Experiment gives VN (Fm-3m) a = 4.139 Å (powder) and a density of 6.04 g/cm³ (rocksalt, X-ray density). We ran r²SCAN on rock-salt VN (Fm-3m) and found that its lattice constant a is 4.106 Å, its density is 6.232 g/cm³, its mean distance to the nearest neighbour is 2.053 Å and its shortest distance from V to another atom is 2.053 Å.